Simulation summary

SG4 run on Cs2Na3LiAsP (Pm, #6) finished: volume = 30.6 Å³/atom
GGA-PBEsol run on Ca2IrZn6 (P-3m1, #164) (remark: without LO-TO splitting) finished: ω_max(Γ) = 228 cm⁻¹
HSE run on In3GaNAs3 (Amm2, #38) (remark: without LO-TO splitting) finished: ω_max(Γ) = 454 cm⁻¹
HSE run on SrZrN2 (R-3m, #166) finished: unit cell dimension a = 3.363 Å, lattice parameter c = 17.72 Å, density = 5.938 g/cm3, average nearest-neighbor distance ⟨d_NN⟩ = 2.361 Å, shortest bond length from Sr to its first coordination sphere = 2.630 Å, longest Sr bond length in the first coordination shell = 2.630 Å; vs measured: a = 3.373, c = 17.676 Å (powder X-ray diffraction)
GGA-PBEsol run on Zr2CN (Pmmn, #59) finished: near-Fermi-level density of states (DOS, window half-width ≈ 0.2 eV) = 0.215 states/eV per atom
GGA-PBEsol run on Rb2ZnO2 (I4/mmm) finished: static k value = 7.0
N12 run on BaCaSe2 (P6_3/mmc, #194) (remark: without LO-TO splitting) finished: ω_max(Γ) = 233 cm⁻¹
BEEF-vdW run on Mo2Sn3Ge (Fmm2, #42) finished: volume = 20.3 Å³/atom
r²SCAN run on CuGaSTe (I2_12_12_1, #24) (remark: without LO-TO splitting) finished: ω_max(Γ) = 302 cm⁻¹
r²SCAN run on Ta2BeNb3 (R-3m, #166) finished: density = 10.64 g/cm3, average nearest-neighbor distance ⟨d_NN⟩ = 2.749 Å, unit cell dimension a = 5.213 Å, lattice parameter c = 12.93 Å, average distance from the Be site to its 6 nearest neighbors = 2.628 Å
r2SCAN+D4 run on SrCuO6I (P312), -0.75% uniaxial strain along [1-100] finished: volume = 13.5 Å³/atom
vdW-DF-cx run on rutile-type TaO2 finished: lowest zone-center optical phonon frequency (negative if imaginary) = 87.76 cm⁻¹